{"formula": "TiSi3C4", "sg": "P3m1", "xc": "DFT (LDA)", "remark": "doubtful: it includes the strain energy of another functional's geometry", "formation energy per atom [eV per atom]": -0.1}
{"formula": "CdCr2S4 thiospinel", "xc": "BLYP", "highest spin magnetic moment among all atomic sites [μ_B]": 3.050, "observed": "ordered moment 3 μB (normal cubic spinel, single crystal, for Cr, 2 K, SQUID magnetometry)"}
{"formula": "ZrTaC2", "sg": "P4/mmm", "case": "neutral Zr-on-Ta antisite, 32-atom cell", "xc": "DFT-PBE", "density of electronic states g(E) within roughly 0.4 eV on either side of the Fermi level [states/eV per atom]": 0.252}
{"formula": "ScTaGe4", "sg": "F222", "case": "(110) slab, film thickness 4.5 Å", "xc": "DFT-PBE", "specific surface energy [J/m^2]": 1.0}
{"formula": "ordered Si0.5Ge0.125Sn0.375", "sg": "P2", "case": "substitutional Sb impurity at the Sn site (Sb(Sn)) (next to 2 Si and 2 Sn), on 1 of 12 sublattice sites", "xc": "DFT-PBE", "remark": "doubtful", "density of electronic states g(E) within roughly 0.4 eV on either side of the Fermi level [states/eV per atom]": 0.147}
{"formula": "TiTaMo4", "sg": "Amm2", "xc": "DFT-r2SCAN", "density of electronic states g(E) within roughly 0.4 eV on either side of the Fermi level [states/eV per atom]": 0.687}
{"formula": "HfW3Al2C2", "sg": "P3m1", "case": "neutral Hf-on-W antisite defect (Hf(W)) (site 3 of 3), 32 atoms per supercell", "xc": "DFT (LDA)", "density of electronic states g(E) within roughly 0.4 eV on either side of the Fermi level [states/eV per atom]": 0.431}
{"formula": "ordered Mg0.75Zn0.25O", "sg": "Cmmm", "case": "neutral Mg monovacancy (V(Mg)) (site 1 of 2), 32 atoms per supercell", "xc": "r2SCAN+D3(BJ)", "total spin moment per cell [μ_B]": 2, "highest spin magnetic moment among all atomic sites [μ_B]": 0.230}
{"formula": "ordered Ga0.4Al0.6As", "sg": "Cm", "case": "substitutional In impurity at the Ga site (In(Ga)) (site 2 of 2), on 1 of 6 sublattice sites", "xc": "DFT-r2SCAN", "unit-cell parameter a [Å]": 6.985, "lattice parameter b [Å]": 4.034, "unit-cell edge length c [Å]": 16.60, "mean dopant-site bond length (CN = 4) [Å]": 2.605, "per-atom volume change ΔV/V0 [%]": 1.491}
{"formula": "scheelite HfGeO4", "case": "(001) slab, film thickness 5.2 Å", "xc": "DFT-PBEsol", "specific surface energy [J/m^2]": 1.1}
{"formula": "Y2Sc2Si3", "sg": "P-6m2", "xc": "PET-OMat-S (machine-learned potential)", "elastic modulus C44 [GPa]": 23.40}
{"formula": "ordered TiSTe0.5Se0.5", "sg": "Pm", "xc": "DFT-r2SCAN", "density of electronic states g(E) within roughly 0.4 eV on either side of the Fermi level [states/eV per atom]": 0.314}